Calculated properties

* GeSi3O8 in Fmm2, at 6 GPa: DFT-PBEsol (remark: doubtful) directional harmonic mean hole mass ⟨1/mh*⟩⁻¹ 2.082 m0
* Gd2SmPb3Ge2 in Cmcm: PBE+U average volume per atom 26.6 Å³ per atom
* HfTiS4 in P-3m1, +2.4% uniaxial strain along [0001]: optB88-vdW average volume per atom 21.3 Å³ per atom
* Ti2PbC MAX phase, +1.5% biaxial strain in the (0001) plane, other dimensions held: DFT-PBEsol mean NN distance 2.370 Å, shortest Pb–neighbor distance in the first coordination shell 3.031 Å, longest Pb bond length in the first coordination shell 3.234 Å
* Fe6MnPt in P4/mmm: DFT-PBEsol net magnetization 2.03 μ_B/atom
* Li4AgInSi2 in R-3m: DFT-PBEsol density of states within about 0.2 eV of the Fermi energy 0.318 states/eV per atom
* Mg2Zn3O5 in R3m: rigid-ion Morse (force field) softest optical mode frequency at q = 0 (negative if unstable) 54.05 cm⁻¹
* Al2NP in R3m, Pm order with 50% unlike pairs: DFT-PBE (remark: doubtful: it includes the strain energy of another functional's geometry) ΔE relative to the R3m configuration 0.003 meV per atom
* In2O in Pn-3m: DFT-PBEsol (remark: without LO-TO splitting) maximum zone-center phonon frequency (no LO-TO splitting) 316 cm⁻¹
* MgCdCu4Si2Se8 in Pm: DFT-PBE (remark: doubtful: it includes the strain energy of another functional's geometry) formation enthalpy -0.45 eV per atom
* MgZn3Sn2Si2N8 in C2, +2.4% uniaxial strain along [100]: PBE+D3(BJ) computed lowest direct bandgap 1.589 eV
* 2H-WSe2 in P63/mmc, +3% biaxial strain in the (0001) plane: r2SCAN+rVV10 (remark: without LO-TO splitting) maximum zone-center phonon frequency (no LO-TO splitting) 301 cm⁻¹ [experiment: unstrained WSe2 (P63/mmc): highest zone-centre phonon = 310 cm⁻¹ (resonant Raman scattering)]
* Nb4C2PS in P-6m2, +2.4% biaxial strain in the (0001) plane: SCAN density of states within about 0.2 eV of the Fermi energy 0.352 states/eV per atom
* SnSSe, sheet: DFT-r2SCAN E_vac − E_VBM 6.04 eV
* LaBN2 in P-1: DFT-PBEsol (remark: doubtful) directional harmonic mean hole mass ⟨1/mh*⟩⁻¹ 1.524 m0
* MgZnO2 in P3m1, -1% biaxial strain in the (0001) plane: DFT-PBEsol me* 0.27 m0
* InGaAlSb3 in Cm, Cm order with 57% unlike pairs: DFT-r2SCAN density 5.130 g/cm³, mean NN distance 2.689 Å, lattice parameter along the a axis 7.699 Å, unit-cell edge length b 13.34 Å, length of lattice vector c 7.707 Å, cell angle beta (conventional cell) 109.3 degrees
* Ga5AlSb6 in C222, -1.5% biaxial strain in the (001) plane: DFT-PBE average volume per atom 29.5 Å³ per atom
* GeSe, sheet, +0.8% uniaxial strain in its plane, at right angles to a shortest lattice vector: LAK (remark: doubtful) CBM depth below vacuum 3.65 eV
* ZrNbN2 in P-1: SevenNet-0 (machine-learned potential) average volume per atom 11.6 Å³ per atom
* ScAlN2O8 in C2, on the lattice of GaAlN2O8: B3LYP computed lowest direct bandgap 6.170 eV
* AuCd in P63/mmc: DFT-PBE density of states within about 0.2 eV of the Fermi energy 0.262 states/eV per atom, Fermi velocity averaged over the Fermi surface 11.29 10⁵ m/s
* TiNiSi4 in F222: DFT-PBEsol lattice parameter along the a axis 4.647 Å, unit-cell edge length b 7.872 Å, length of lattice vector c 8.535 Å, density 4.656 g/cm³, mean NN distance 2.513 Å, shortest Si–neighbor distance in the first coordination shell 2.508 Å
* W2Se3Te in P21/m: optB88-vdW (remark: doubtful: it includes the strain energy of another functional's geometry) ΔE relative to the Pmn21 configuration 2.027 meV per atom
* MgCoAu in Amm2, at 5 GPa: DFT-PBE net magnetization 0.48 μ_B/atom
* K2TaNbO6 in R3m, at 6 GPa: DFT-PBE me* 0.46 m0
* Sc3In2N5 in I4/mmm, -0.75% biaxial strain in the (110) plane: DFT-PBEsol strain energy per atom 1.738 meV per atom, average in-plane normal stress (+ tensile, − compressive) -3.027 GPa
* Ta2N2PBr in Pc: DFT-PBEsol computed energy band gap 0.00 eV
* ZnSO4 in I-4: HSE06@PBE computed lowest direct bandgap 6.860 eV
* YScIn2N4 in Pmm2, +1.6% uniaxial strain along [100]: PET-OMat-S (machine-learned potential) average volume per atom 13.2 Å³ per atom
* WHf2SiO8 in Pm, at 4.5 GPa: DFT-r2SCAN (remark: doubtful: the gap is so narrow that the bands may be crossed or inverted) computed energy band gap 0.08 eV
* Ge2Sb2Se2Te3 in Cm: vdW-DF (remark: doubtful: it includes the strain energy of another functional's geometry) formation enthalpy -0.02 eV per atom